Calculated properties

Ba2TiTaO6 in P4/mmm, #123
functional: r2SCAN
lattice constant a: 4.052 Å
lattice constant c: 8.122 Å
density: 7.465 g/cm³
mean distance to the nearest neighbour: 2.173 Å
shortest distance from O to its first shell of neighbours: 2.005 Å
longest distance from O to its first shell of neighbours: 2.056 Å

Pb3Si5 in Pmm2, #25, under biaxial strain of -2% in the (001) plane
functional: r2SCAN
lattice constant a: 3.976 Å
lattice constant b: 4.159 Å
lattice constant c: 12.80 Å
density: 5.978 g/cm³
mean distance to the nearest neighbour: 2.483 Å
shortest distance from Si to its first shell of neighbours: 2.366 Å

ZrTi in Pm-3m, #221, at a pressure of 15 GPa
functional: PBE
lattice constant a: 3.276 Å
density: 6.567 g/cm³
mean distance to the nearest neighbour: 2.837 Å
shortest distance from Ti to its first shell of neighbours: 2.837 Å
longest distance from Ti to its first shell of neighbours: 2.837 Å
change in volume: -11.99 %

Ir2ZnSi2 in P-3m1, #164, under biaxial strain of +1.5% in the (0001) plane
functional: PBE
lattice constant a: 4.068 Å
density: 11.15 g/cm³
mean distance to the nearest neighbour: 2.420 Å
shortest distance from Ir to its first shell of neighbours: 2.382 Å
longest distance from Ir to its first shell of neighbours: 2.570 Å
strain normal to the (0001) plane: -3.653 %

gamma-CuI in F-43m, at 4 GPa
functional: PBE
lattice constant a: 5.915 Å
density: 6.113 g/cm³
mean distance to the nearest neighbour: 2.561 Å
shortest distance from I to its first shell of neighbours: 2.561 Å
longest distance from I to its first shell of neighbours: 2.561 Å
change in volume: -7.906 %
expt.: CuI (F-43m) at ambient pressure: density 5.62 g/cm³ (288 to 298 K); CuI (marshite, sphalerite type, F-43m) at ambient pressure: a = 6.051 Å (299 K, X-ray diffraction)

tetragonal perovskite SRO in I4/mcm, #140
functional: PBEsol
lattice constant a: 5.481 Å
lattice constant c: 7.905 Å
density: 6.619 g/cm³
mean distance to the nearest neighbour: 2.084 Å
shortest distance from O to its first shell of neighbours: 1.972 Å
longest distance from O to its first shell of neighbours: 1.976 Å
expt.: SrRuO3 (orthorhombic, Pnma): density 6.484 g/cm³

In2MnFeO6 in P2_1/c, #14
functional: PBE+U
lattice constant a: 5.194 Å
lattice constant b: 5.395 Å
lattice constant c: 9.541 Å
β of the conventional cell: 121.1 °

Sr5VCr4O14 in P-3m1, #164
functional: PBE+U
lattice constant a: 5.672 Å
lattice constant c: 11.69 Å

TiTa2WAl8 in Imm2, #44
functional: PBEsol
lattice constant a: 3.900 Å
lattice constant b: 3.945 Å
lattice constant c: 24.21 Å
density: 7.220 g/cm³
mean distance to the nearest neighbour: 2.695 Å

Ni2GeSi in Pmc2_1, #26, under biaxial strain of +3% in the (001) plane
functional: PBEsol
lattice constant a: 3.526 Å
lattice constant b: 5.793 Å
lattice constant c: 5.043 Å
density: 7.031 g/cm³
mean distance to the nearest neighbour: 2.304 Å
shortest distance from Ni to its first shell of neighbours: 2.280 Å

Zr2Au in I4/mmm
functional: PBEsol
lattice constant a: 3.265 Å
lattice constant c: 11.53 Å
density: 10.25 g/cm³
mean distance to the nearest neighbour: 2.954 Å
expt.: a = 3.28, c = 11.6 Å (C11b)

SnSiO4 in Cmmm, #65, under biaxial strain of -3% in the (100) plane
functional: PBEsol
lattice constant a: 6.368 Å
lattice constant b: 6.243 Å
lattice constant c: 2.868 Å
density: 6.138 g/cm³
mean distance to the nearest neighbour: 1.826 Å
shortest distance from O to its first shell of neighbours: 1.773 Å

ZrTiSi2 in P2_1/m, #11
functional: PBEsol
lattice constant a: 5.139 Å
lattice constant b: 3.697 Å
lattice constant c: 6.735 Å
density: 5.069 g/cm³
mean distance to the nearest neighbour: 2.530 Å
β of the conventional cell: 91.21 °

Mg4PbSiO8 in F-43m, #216, under biaxial strain of +1% in the (111) plane
functional: PBEsol
lattice constant a: 8.483 Å
density: 5.011 g/cm³
mean distance to the nearest neighbour: 1.900 Å
shortest distance from Mg to its first shell of neighbours: 2.000 Å
longest distance from Mg to its first shell of neighbours: 2.213 Å
strain normal to the (111) plane: -0.727 %

AgSbSeTe in P3m1
functional: PBE
lattice constant a: 4.237 Å
lattice constant c: 6.927 Å
density: 6.725 g/cm³
mean distance to the nearest neighbour: 2.953 Å

Y3MnO6 in Cmc2_1, #36
functional: PBE+U
lattice constant a: 9.028 Å
lattice constant b: 10.90 Å
lattice constant c: 5.433 Å

alpha-lanthanum(III) sulfide
functional: LDA
lattice constant a: 7.426 Å
lattice constant b: 4.092 Å
lattice constant c: 15.51 Å
density: 5.271 g/cm³
mean distance to the nearest neighbour: 2.844 Å
shortest distance from La to its first shell of neighbours: 2.830 Å
expt.: a = 7.66, b = 4.22, c = 15.95 Å (diffraction, on the paper's own axes), density 4.93 g/cm³ (type A)

Ge5SiN8 in I-4
functional: PBE
lattice constant a: 6.854 Å
lattice constant c: 6.793 Å
density: 5.238 g/cm³
mean distance to the nearest neighbour: 1.827 Å

HfGe3O8 in Cmmm, #65, under biaxial strain of -1.2% in the (001) plane
functional: r2SCAN
lattice constant a: 6.252 Å
lattice constant b: 6.375 Å
lattice constant c: 5.998 Å
density: 7.285 g/cm³
mean distance to the nearest neighbour: 1.901 Å
shortest distance from Ge to its first shell of neighbours: 1.867 Å

Mg2ZnCdO4 in P-4m2, #115, -2% strain applied along the [110] axis
functional: PBEsol
lattice constant a: 3.300 Å
lattice constant c: 9.421 Å
density: 4.703 g/cm³
mean distance to the nearest neighbour: 2.002 Å
shortest distance from O to its first shell of neighbours: 1.974 Å
longest distance from O to its first shell of neighbours: 2.188 Å

TiSnS4 in P3m1, #156, at a pressure of 0.5 GPa
functional: PBE+D3(BJ)
lattice constant a: 3.522 Å
lattice constant c: 11.34 Å
density: 4.019 g/cm³
mean distance to the nearest neighbour: 2.493 Å
shortest distance from Ti to its first shell of neighbours: 2.443 Å
longest distance from Ti to its first shell of neighbours: 2.449 Å

TlReS4 in I41/amd
functional: PBE
lattice constant a: 6.684 Å
lattice constant c: 16.94 Å
density: 4.554 g/cm³
mean distance to the nearest neighbour: 2.361 Å

HZO in Pc, #7, at a pressure of 10 GPa
functional: PBEsol
lattice constant a: 4.975 Å
lattice constant b: 5.190 Å
lattice constant c: 5.069 Å
density: 8.549 g/cm³
mean distance to the nearest neighbour: 2.044 Å
shortest distance from Hf to its first shell of neighbours: 2.022 Å

In3GaTe4 in P3m1, #156, under biaxial strain of +1% in the (0001) plane
functional: PBE+D3(BJ)
lattice constant a: 4.293 Å
lattice constant c: 17.26 Å
density: 5.575 g/cm³
mean distance to the nearest neighbour: 2.767 Å
shortest distance from Ga to its first shell of neighbours: 2.626 Å
longest distance from Ga to its first shell of neighbours: 2.749 Å